Task: estimate the DFT (PBEsol) result for zinc-blende AlP (space group F-43m) (uniaxial strain ∥ [001]: +1.5%).
Answer: density 2.344 g/cm³, mean distance to the nearest neighbour 2.372 Å, shortest distance from P to its first shell of neighbours 2.372 Å, longest distance from P to its first shell of neighbours 2.372 Å and mean transverse strain -0.500 %
As measured, unstrained AlP (cubic, F-43m) has a density of 2.4 g/cm³ (300 K).

Q: What does DFT (PBEsol) give for rhombohedral PrZnPO (space group R-3m)?
A: The density is 6.229 g/cm³, the mean distance to the nearest neighbour is 2.354 Å, the lattice constant a is 3.914 Å, the lattice constant c is 30.52 Å and the mean distance from the Pr site to its 4 nearest neighbours is 2.335 Å.
Measurements on it find a = 3.986, c = 31.054 Å.

Q: What does DFT (PBE) give for Hf2ZrNbN4 (space group Pmm2)?
A: The density is 10.71 g/cm³, the mean distance to the nearest neighbour is 2.234 Å, the lattice constant a is 3.193 Å, the lattice constant b is 4.525 Å, the lattice constant c is 6.410 Å and the mean distance from the Nb site to its 6 nearest neighbours is 2.283 Å.

Task: estimate the DFT (r2SCAN) result for orthorhombic BaSrPb$_{2}$O$_{6}$ (space group Pmma) (Pmma-type order, 33% pairs of dissimilar atoms).
Answer: density 7.930 g/cm³, mean distance to the nearest neighbour 2.254 Å, lattice constant a 5.997 Å, lattice constant b 8.467 Å and lattice constant c 6.065 Å

Q: What does DFT (PBEsol) give for cubic BiCl$_{3}$ (space group Pm-3m) ((001) biaxial strain, ε = -2%)?
A: The density is 3.510 g/cm³, the mean distance to the nearest neighbour is 2.647 Å, the shortest distance from Cl to its first shell of neighbours is 2.632 Å, the longest distance from Cl to its first shell of neighbours is 2.693 Å and the strain normal to the (001) plane is 0.263 %.
Experiment gives unstrained BiCl3 (Pna21) a density of 4.75 g/cm³ (printed as specific gravity).

Task: estimate the DFT (r2SCAN) result for Nb3CB2 (space group Amm2).
Answer: density 7.119 g/cm³, mean distance to the nearest neighbour 1.963 Å, lattice constant a 6.588 Å, lattice constant b 7.722 Å, lattice constant c 5.728 Å and mean distance from the Nb site to its first shell of neighbours 2.362 Å

Task: estimate the PBE+D3(BJ) result for WHfS3Te (space group P-6m2).
Answer: density 7.977 g/cm³, mean distance to the nearest neighbour 2.575 Å, lattice constant a 3.306 Å, lattice constant c 25.78 Å and mean distance from the Hf site to its 6 nearest neighbours 2.707 Å

Task: estimate the DFT (r2SCAN) result for trigonal MoRu$_{2}$Ni$_{2}$Al$_{4}$ (space group P3m1).
Answer: density 6.227 g/cm³, mean distance to the nearest neighbour 2.406 Å, lattice constant a 3.951 Å, lattice constant c 10.32 Å and mean distance from the Ni site to its 8 nearest neighbours 2.439 Å